First-principles data

| Compound | Space group | System | Method | Remark | Result | experiment |
|---|---|---|---|---|---|---|
| SrB₆ (strontium hexaboride) | Pm3̄m | uniaxially strained by -2.4% along [110], zero transverse strain | GGA-PBEsol | - | lowest zone-centre optic mode frequency (negative when imaginary) 158.9 cm⁻¹ | - |
| Hf4P2Se3OCl2 | - | sheet | r²SCAN | doubtful | electron affinity (EA) 4.83 eV | - |
| Te₂MoO₉ | P3̄m1 | - | GGA-PBE | doubtful | a-axis lattice constant 5.391 Å; lattice constant c 6.598 Å; mean Te-site bond distance (CN = 6) 1.909 Å | - |
| PtIr3Sn4 | R3 | - | GGA-PBEsol | - | mean atomic volume 17.8 Å³ per atom | - |
| Ga7SbAs8 | Pm | - | GGA-PBEsol | - | mean atomic volume 23.8 Å³ per atom | - |
| Pt₆GaBi | P4/mmm | - | GGA-PBE | - | mean atomic volume 16.7 Å³ per atom | - |
| Ba2PVO6 | P4/mmm | - | PET-OMat-S (machine-learned potential) | - | elastic stiffness c44 89.20 GPa | - |
| SrBiFeMnO6 | R3 | - | PBE+U | - | calculated band gap 0.99 eV | - |
| KScZr₂O₆ | Amm2 | - | revPBE | - | calculated lowest direct bandgap 3.666 eV | - |
| A15 Nb3Pt | Pm-3n | - | PET-OMat-S (machine-learned potential) | - | mean atomic volume 17.6 Å³ per atom | volume = 16.96 Å³/atom (diffraction) |
| MoTe₂ (molybdenum ditelluride) | - | nanosheet | r²SCAN | - | vacuum work function 4.69 eV | - |
| CsO (cesium peroxide) | Immm | - | GGA-PBEsol | - | effective mass of electrons 0.56 m₀ | - |
| PbZnS₂ | P3m1 | - | rev-vdW-DF2 | - | crystallographic density Dx 6.007 g/cm³; average nearest-neighbor distance 2.509 Å; a-axis lattice constant 3.856 Å; lattice constant c 14.45 Å; d_avg (S site to first-shell neighbours) 2.603 Å | - |
| Dy₉Cr₄B | P6₃/mmc | - | GGA-PBE | - | a-axis lattice constant 8.889 Å; lattice constant c 9.590 Å | - |
| HfZrSe₄ | - | nanosheet, -1.5% uniaxial strain along the shortest lattice vector | HSE | - | electron affinity (EA) 4.93 eV | - |
| Ge₂SSe | - | nanosheet, biaxial in-plane strain ε = +4.8% | HSE06@PBE | - | calculated band gap 2.10 eV | - |